spinel Ga<sub>2</sub>O<sub>4</sub>Zn; HSE06@PBE; computed minimum vertical band gap 4.469 eV
indium gallium telluride InGaTe<sub>2</sub> in #6; r²SCAN+D3(BJ); computed minimum vertical band gap 0.534 eV
rock-salt PbS, under 3 GPa pressure; rSCAN; computed minimum vertical band gap 0.475 eV; vs experiment: PbS (rocksalt, Fm-3m) at ambient pressure: smallest direct gap 0.41 eV (300 K)
Mo<sub>4</sub>Se<sub>7</sub>Te in #6, +4.5% biaxial strain in (001), no Poisson relaxation; GW (G₀W₀@PBE); computed minimum vertical band gap 1.194 eV
gallium aluminum phosphide Ga<sub>2</sub>AlP<sub>3</sub> in #156; GW (G₀W₀@LDA); computed minimum vertical band gap 2.896 eV
Rb2AgSbBr6 in Fm-3m, on the lattice of K2AgSbBr6; PBEsol; computed minimum vertical band gap 1.831 eV
indium aluminum oxide InAlO<sub>3</sub> in #161; vdW-DF2; computed minimum vertical band gap 2.349 eV
SnSi2Ge3 in Imm2; PBE; computed minimum vertical band gap 0.243 eV
strontium calcium titanium oxide Sr<sub>2</sub>CaTi<sub>3</sub>O<sub>9</sub> in #123, under 6 GPa pressure; AM05; computed minimum vertical band gap 2.268 eV
Ga2TeSe in P3m1, at 6 GPa; PBE+D3(BJ) (remark: doubtful: the gap is so narrow that the bands may be crossed or inverted); computed minimum vertical band gap 0.497 eV; vs experiment: GaTe0.5Se0.5 (alloy, monoclinic, C2/m): band gap 1.8 eV (nanostructure, photoluminescence)
cadmium aluminum indium telluride CdAlInTe<sub>4</sub> in #82; PBEsol; computed minimum vertical band gap 1.183 eV
magnesium gallium aluminum oxide MgGaAlO<sub>4</sub> in #74, -2.4% axial strain along [100] at fixed cross-section; PBE+D4; computed minimum vertical band gap 4.125 eV